Computed values

| Crystal | Space group | System | Functional | Remark | Highest-frequency Γ mode without LO–TO splitting [cm-1] | observed |
|---|---|---|---|---|---|---|
| Pt2Si | I4/mmm | - | MACE-MPA-0 (machine-learned potential) | doubtful; without LO-TO splitting | 304 | - |
| inverse Heusler Mn2NiGa | No. 216 | - | GGA-PBEsol | doubtful; without LO-TO splitting | 268 | - |
| CaAgAl4 | No. 216 | - | GGA-PBEsol | without LO-TO splitting | 403 | - |
| tin disulfide | No. 227 | - | GGA-PBEsol | without LO-TO splitting | 315 | SnS2 (P-3m1): highest zone-centre phonon 339 cm⁻¹ (single crystal, room-temperature far-infrared reflectivity) |
| Ga3AlP3Sb | No. 38 | - | r2SCAN meta-GGA | without LO-TO splitting | 447 | - |
| Ca2CdTeO6 | No. 146 | - | r²SCAN+D3(BJ)-ATM | without LO-TO splitting | 715 | - |
| KSeO2Cl | P21/m | - | HSE06 hybrid DFT | without LO-TO splitting | 940 | - |
| PdAuAgIn2 | P3m1 | on the lattice of NiAuAgIn2 | MACE-MPA-0 (machine-learned potential) | without LO-TO splitting | 183 | - |
| MoRu3Si2 | No. 123 | - | SG4 | without LO-TO splitting | 432 | - |
| Na3EuBi2S6 | No. 12 | - | GGA-PBEsol | without LO-TO splitting | 242 | - |
| titanium dioxide | No. 62 | - | r2SCAN meta-GGA | without LO-TO splitting | 723 | TiO2 (P42/mnm): highest zone-centre phonon 828 cm⁻¹ (300 K, polarised Raman) |
| V3SnN | No. 221 | - | r2SCAN meta-GGA | without LO-TO splitting | 617 | - |
| Ni2B | I4/mcm | +1.2% uniaxial strain along [001] | HISS | without LO-TO splitting | 462 | - |
| SrMgAgSn2 | No. 119 | +3% uniaxial strain along [001], other dimensions held | GGA-PBEsol | without LO-TO splitting | 225 | - |
| Mo4Pd | No. 69 | - | PET-OMat-S (machine-learned potential) | without LO-TO splitting | 248 | - |
| Ag3AsS2Te2 | No. 5 | on the lattice of Ag3SbS2Te2 | GGA-PBEsol | without LO-TO splitting | 298 | - |